Computed values

At the PET-MAD-S 1.6 (machine-learned potential) level, Zr3ZnP (#63) (remark: doubtful: it relaxed to a cell whose proportions differ from the given one's by over 8%) shows a compression modulus of 116 GPa.
At the HSE12 level, C6H9N3S2 (#4) shows a me* of 2.42 m₀.
At the rev-vdW-DF2 level, GaSeBr7 (Pc) (+1% uniaxial strain along [100]) (remark: doubtful) shows a hole effective mass mh* harmonically averaged over directions of 3.009 m₀.
Experiment gives unstrained SrFeO3 (Pm-3m) a = 3.85 Å. Experiment gives unstrained SrFeO3 (perovskite, Pm-3m) a density of 5.488 g/cm³ (from unit-cell volume). According to DFT (r2SCAN), cubic perovskite strontium ferrate(IV) (biaxially strained by +2% in the (111) plane) has a lattice parameter a of 3.872 Å, a D_calc of 5.481 g cm⁻³, an average nearest-neighbor distance ⟨dNN⟩ of 2.091 Å, a minimum first-shell distance around Fe of 1.936 Å, a distance from iron to the furthest atom in its first coordination sphere of 1.936 Å and an εzz (z normal to the (111) plane) of -1.073 %.
According to DFT (PBEsol), Fe3PtNi4 (#12) (biaxially strained by -3% in the (010) plane) has a volume per atom of 11.1 Å3/atom.
According to hybrid DFT (HSE06), NbWTe5 (#11) has a calculated bandgap energy of 0.00 eV.
According to PBE0, LiNGeO (#148) has a calculated smallest valence-to-conduction band gap at the same k-point of 3.664 eV.
According to SCAN+rVV10, Pd4AgAu2 (#5) (Imm2-type ordering) (remark: doubtful: it includes the strain energy of another functional's geometry) has a total energy with respect to the C2/c-ordered phase of 6.938 meV per atom.